r²SCAN+rVV10 run on tetragonal ordered ZnTe0.5S0.5 in P-4m2, #115 finished: atomic volume = 23.5 Å3/atom
r²SCAN run on half-Heusler ScAuSn in F-43m finished: atomic volume = 23.4 Å3/atom; vs measured: volume 22.04 Å³/atom (diffraction)
r²SCAN run on NaTeF5 in Pnma finished: atomic volume = 15.1 Å3/atom; vs measured: volume 15.44 Å³/atom (diffraction)
r²SCAN run on rhombohedral As2 C3 Ti5 in R-3m, #166 finished: atomic volume = 12.6 Å3/atom
HSE06 run on tetragonal P4 Si1 Sn1 Zn2 in I-4, #82 finished: atomic volume = 20.9 Å3/atom
r²SCAN run on monoclinic Ag1 In1 Mg2 Se4 in Cm, #8 finished: atomic volume = 27.1 Å3/atom
r²SCANh run on tetragonal Ge3 Ru2 in P-4c2, #116 finished: atomic volume = 15.1 Å3/atom; vs measured: volume 14.76 Å³/atom (diffraction)
r²SCANh run on orthorhombic Ge7 O40 Si1 Sr24 in Imm2, #44 finished: atomic volume = 14.6 Å3/atom
r²SCAN run on orthorhombic Ba1 In5 Rh2 in Immm, #71 finished: atomic volume = 24.2 Å3/atom
r²SCAN run on tetragonal Ag1 Pd6 Ta1 in P4/mmm, #123 finished: atomic volume = 15.4 Å3/atom
PBEsol run on BaTe2O6 in Cmcm finished: atomic volume = 14.7 Å3/atom
r²SCANh run on triclinic Al1 Bi15 O24 in P1, #1 finished: atomic volume = 18.1 Å3/atom
r²SCAN+rVV10 run on rhombohedral As1 Te3 Y4 in R-3m, #166 finished: atomic volume = 27.8 Å3/atom
r²SCAN run on rhombohedral Cd2 Hg13 in R-3m, #166 finished: atomic volume = 27.0 Å3/atom
r²SCAN run on orthorhombic Br1 Mg2 O4 V1 in Pbcm, #57 finished: atomic volume = 15.5 Å3/atom
r²SCAN+rVV10 run on monoclinic Ag8 In7 Rh1 Se8 Te8 in C2, #5 finished: atomic volume = 29.3 Å3/atom
r²SCAN run on monoclinic Cl6 Li3 Sc1 in C2, #5 finished: atomic volume = 20.8 Å3/atom
r²SCAN run on tetragonal Cd2 Mg2 Pd1 in I4/mmm, #139 finished: atomic volume = 18.7 Å3/atom
r²SCAN run on orthorhombic Ge1 Rh1 Y1 in Pnma, #62 finished: atomic volume = 18.7 Å3/atom
r²SCAN run on monoclinic Ag7 Ca1 O28 P8 in C2, #5 finished: atomic volume = 12.7 Å3/atom
r²SCAN run on monoclinic As5 Sc6 Se1 in C2/m, #12 finished: atomic volume = 20.5 Å3/atom
r²SCAN run on orthorhombic Co2 Ga3 Na1 in Cmcm, #63 finished: atomic volume = 16.5 Å3/atom
r²SCAN run on trigonal Ca1 O6 Pd1 Te1 in P-31c, #163 finished: atomic volume = 12.9 Å3/atom
r²SCAN run on orthorhombic Hf1 Ni1 Si1 in Pnma, #62 finished: atomic volume = 14.4 Å3/atom
r²SCAN run on rhombohedral N1 Sc2 in R-3m, #166 finished: atomic volume = 16.0 Å3/atom
r²SCAN+rVV10 run on Y4C5 in Pbam finished: atomic volume = 16.0 Å3/atom
r²SCAN run on tetragonal Ni2 Si2 Y1 in I4/mmm, #139 finished: atomic volume = 14.8 Å3/atom; vs measured: volume 14.97 Å³/atom (diffraction)
r²SCAN+rVV10 run on tetragonal Ge1 Mg1 O6 Te1 in P42nm, #102 finished: atomic volume = 10.2 Å3/atom
r²SCAN run on orthorhombic Ni1 Pr3 in Pnma, #62 finished: atomic volume = 29.6 Å3/atom
r²SCAN run on cubic Cr1 Dy4 Ga12 in Im-3m, #229 finished: atomic volume = 18.6 Å3/atom; vs measured: volume 18.53 Å³/atom (295 K, diffraction)
r²SCAN run on YFeSi3 in I4mm finished: atomic volume = 15.7 Å3/atom
r²SCAN run on hexagonal Ce1 Cu1 In1 in P-62m, #189 finished: atomic volume = 22.7 Å3/atom